* Pt₃Ca₂O₈ (R3̄m): DFT (r2SCAN) volumetric mass density 7.67 g/cm3, energy above the convex hull of competing phases -19 meV per atom, energy of cohesion 4.92 eV atom⁻¹
* TlCN (R3m): hybrid DFT (HSE06) calculated energy band gap 3.37 eV
* ScThSi (P4/nmm): DFT (r2SCAN) G-modulus 41.5 GPa, modulus of elasticity in tension 107 GPa
* UB₄ (P4/mbm): DFT (r2SCAN) total magnetic moment per atom 0.00 Bohr magnetons per atom
* AgSbO₃ (C2/m): DD-r²SCANH with spin-orbit coupling calculated energy band gap 2.59 eV; vs experiment: AgSbO3 (R-3): optical gap = 2.5 eV (at room temperature, by spectroscopic ellipsometry, on a pressed pellet)
* VLiO₃ (R3): r²SCAN+rVV10 formation enthalpy -2.48 eV atom⁻¹
* magnesite (MgCO₃) (R3̄c): r²SCAN+rVV10 total magnetic moment per atom 0.00 Bohr magnetons per atom
* gamma-MnS (P63mc): r²SCAN+rVV10 calculated direct band gap 2.46 eV
* NiCsO₂ (C2/m), double counting: following, kelvin: 600: PBEsol+DMFT at 600 K magnetic-ion contribution to the states at the poorer edge of the DMFT gap (0 if there is no gap or a wide band sets it) 49 %
* ZrFe3B2 (P6/mmm): DFT (PBE) volumetric mass density 7.31 g/cm3, energy above the convex hull of competing phases 39 meV per atom, energy of cohesion 6.04 eV atom⁻¹, DOS at the Fermi level 0.77 per eV per atom
* Al₃TlTe₅ (P2₁): r²SCAN+rVV10 atomic volume 33.4 Å³/atom
* BeTaB (P6₃/mmc): DFT (PBE) atomic volume 10.0 Å³/atom